{"compound": "trigonal AlBP₂", "space_group": "P3̄m1, No. 164", "method": "PBE+D3(BJ)", "density of states within about 0.2 eV of the Fermi level [states/eV per atom]": 0.316}
{"compound": "Ni4CuSn5", "space_group": "P4/m", "method": "SevenNet-0 (machine-learned potential)", "lowest optical phonon at the zone centre (negative if imaginary) [cm⁻¹]": -66.88}
{"compound": "SnSi7", "space_group": "Pm", "system": "+1.5% biaxial strain in the (100) plane, other dimensions held", "method": "DFT (PBE)", "mean distance to the nearest neighbour [Å]": 2.412, "shortest distance from Si to its first shell of neighbours [Å]": 2.347, "longest distance from Si to its first shell of neighbours [Å]": 2.607}
{"compound": "tetragonal sodium hydroxide (NaOH)", "space_group": "P4/nmm, No. 129", "method": "GW (G0W0@PBE)", "theoretical smallest direct gap [eV]": 6.370}
{"compound": "Mn4GaAlC2", "space_group": "P-6m2", "method": "SevenNet-0 (machine-learned potential)", "formation energy [eV/atom]": -0.18}
{"compound": "tetragonal Ti₂CuAl intermetallic", "space_group": "P4/mmm, No. 123", "method": "PET-OMAD-S (machine-learned potential)", "volume [Å³/atom]": 14.7}
{"compound": "trigonal titanium diselenide (TiSe₂)", "space_group": "P3̄m1, No. 164", "system": "at the lattice parameters of SnSe₂", "method": "PBE+D3(BJ)", "lowest optical phonon at the zone centre (negative if imaginary) [cm⁻¹]": -38.06}
{"compound": "TaNbV2O10", "space_group": "P4", "method": "DFT (PBEsol)", "lattice constant a [Å]": 6.793, "lattice constant c [Å]": 4.002, "density [g/cm³]": 4.816, "mean distance to the nearest neighbour [Å]": 1.738, "shortest distance from Ta to its first shell of neighbours [Å]": 1.834, "longest distance from Ta to its first shell of neighbours [Å]": 2.168}
{"compound": "cubic bismuth manganite (BiMnO₃)", "space_group": "Pm3̄m, No. 221", "method": "DFT (PBEsol)", "remark": "doubtful", "density of states within about 0.2 eV of the Fermi level [states/eV per atom]": 0.290}
{"compound": "Ti3VC2N2", "space_group": "R3m", "system": "-4.5% biaxial strain in the (0001) plane", "method": "r2SCAN meta-GGA", "density of states within about 0.2 eV of the Fermi level [states/eV per atom]": 0.388, "energy relative to the unstrained cell [meV/atom]": 81.28, "mean in-plane stress, positive in tension [GPa]": -31.64}
{"compound": "hexagonal LaY intermetallic", "space_group": "P6̄m2, No. 187", "method": "DFT (PBEsol)", "lattice constant a [Å]": 3.611, "lattice constant c [Å]": 5.807, "density [g/cm³]": 5.769, "mean distance to the nearest neighbour [Å]": 3.575, "shortest distance from Y to its first shell of neighbours [Å]": 3.575, "longest distance from Y to its first shell of neighbours [Å]": 3.611}
{"compound": "Bi₂TeI₂", "system": "sheet", "method": "DFT-LDA", "mean distance to the nearest neighbour [Å]": 3.170, "height between the outermost atoms [Å]": 6.117, "lattice constant a [Å]": 4.821, "mean distance from the Bi site to its 6 nearest neighbours [Å]": 3.176}
{"compound": "tetragonal In₂PAs", "space_group": "P4̄m2, No. 115", "system": "+2.4% (001) biaxial strain, out-of-plane dimension fixed", "method": "GFN1-xTB (tight binding)", "remark": "without LO-TO splitting", "highest zone-center phonon [cm-1]": 301}
{"compound": "rhombohedral GaAlO₃ (gallium aluminum oxide)", "space_group": "R3c, No. 161", "system": "(0001) plane strained biaxially by +0.5%", "experiment": "GaAlO3 (alloy, R-3c): band gap = 6.45 eV (film, XPS energy-loss onset)", "method": "HSE06@PBE", "theoretical smallest direct gap [eV]": 5.987}
{"compound": "tetragonal KRbSn₂I₆ (potassium rubidium tin iodide)", "space_group": "P4/mmm, No. 123", "method": "DFT (PBE)", "theoretical band gap [eV]": 0.43}
{"compound": "pyrite-type OsS2", "space_group": "Pa-3", "method": "BLYP", "remark": "doubtful", "density of states within about 0.4 eV of the Fermi level [states/eV per atom]": 0.083}